Task: estimate the PBE result for SnGe₃HfSiAs₈ (space group Pm, #6).
Answer: formation energy from the elements 0.09 eV per atom

Task: estimate the PET-OMAD-S (machine-learned potential) result for ordered GaP₀.₇₅As₀.₂₅ (space group Amm2, #38).
Answer: formation energy from the elements -0.37 eV per atom

Q: What does PBEsol give for SnSi5 (space group P-3m1) (on the lattice of GeSi5)?
A: The calculated Eg is 0.00 eV.

As measured, SiO2 (stishovite, P42/mnm) at ambient pressure has a density of 4.3 g/cm³ (approximate).
Q: What does PBE give for stishovite (SiO₂) (space group P4₂/mnm, #136) (under 1.5 GPa pressure)?
A: The mass per unit volume is 4.152 g/cm3, the mean NN distance is 1.773 angstrom and the shortest distance between silicon and a neighbouring atom is 1.773 angstrom.

Task: estimate the PET-OMat-S (machine-learned potential) result for BaNi2As2 (space group C2/m) (+1.6% biaxial strain in the (001) plane).
Answer: strain energy Es 2.999 meV atom⁻¹ and average in-plane stress (σxx + σyy)/2 (tensile > 0) 1.528 GPa

Q: What does SevenNet-l3i5 (machine-learned potential) give for Pb₂HfTiO₆ (space group P4/mmm, #123)?
A: The bulk modulus is 169 GPa.

Q: What does PBE give for NiSi₂ (space group Fm-3m, #225) (-2% [111] uniaxial strain)?
A: The electronic DOS in a window of about ±0.2 eV centered on the Fermi energy is 0.304 states/eV per atom, the Fermi-surface average of vF is 6.669 10⁵ m/s, the strain energy Es is 3.437 meV atom⁻¹ and the uniaxial stress (tension positive) is -4.246 GPa.

Task: estimate the HSE06@PBE result for InGaAlP₃ (space group Imm2, #44) (constrained to the InGaAlAs₃ lattice).
Answer: calculated Eg 1.58 eV

Q: What does LAK give for ordered Hf₀.₅Ti₀.₅N (space group P4/mmm, #123) (+2% biaxial strain parallel to (001), zero out-of-plane strain) (remark: doubtful)?
A: The strain energy Es is 17.91 meV atom⁻¹.

Task: estimate the PBEsol result for BaSi (space group Cmcm, #63).
Answer: first-shell Ba bond distance (max.) 4.144 angstrom

Q: What does PBE give for ordered Cd₀.₅Hg₀.₅Te (space group Pmn2₁, #31)?
A: The mass per unit volume is 6.448 g/cm3, the mean NN distance is 2.871 angstrom, the unit-cell edge length a is 4.688 angstrom, the lattice parameter b is 8.110 angstrom, the lattice constant c is 7.697 angstrom and the avg. NN distance at the Te site (4 neighbors) is 2.875 angstrom.

Experiment gives KMgF3 (Pm-3m) a volume of 12.70 Å³/atom (diffraction).
Q: What does PBEsol give for perovskite KMgF₃ (space group Pm-3m, #221)?
A: The mean atomic volume is 12.8 Å³ per atom.